DFT results

Compound & Symmetry & Case & Theory & Remark & Result & experiment \\
\hline
α-V2O5 & Pmmn & sheet, 1 layer & LDA & - & hole effective mass (harmonic mean over directions) 3.725 m₀ & - \\
IrLaGe3 & I4mm & substitutional indium on the germanium site (In_Ge) (5-fold site), substitution level 1/15 & r²SCAN+SOC & - & N(E) within ~0.4 eV of EF 0.304 states/eV per atom & - \\
MnB2MoO6 & R-3 & substitutional chromium on the molybdenum site (Cr_Mo), substitution level 1/4 & PBEsol & - & a 4.697 Å; lattice parameter c 14.84 Å; average nearest-neighbor distance at the 6-coordinate dopant site 1.990 Å; change in average atomic volume -1.838 % & - \\
fct PtCo & - & - & PBE & - & magnetic moment 1.14 μB per atom & net moment = 1.2 μB/atom \\
CoNi3Si8 & R-3m & As substituting for Si (site 3 of 4), 12.5% As & PBE & - & N(E) within ~0.4 eV of EF 0.316 states/eV per atom & - \\
Sc2YAlSi4O14 & C2 & - & r2SCAN & doubtful & hole effective mass (harmonic mean over directions) 2.831 m₀ & - \\
GaSe & - & sheet & r2SCAN & - & a 3.769 Å; thickness d from the bottommost to the topmost atom 4.753 Å & - \\
Ti2ZrN3 & P-3m1 & (10-10)-oriented surface, slab thickness = 5.4 Å & PBE & - & N(E) within ~0.2 eV of EF 0.543 states/eV per atom & - \\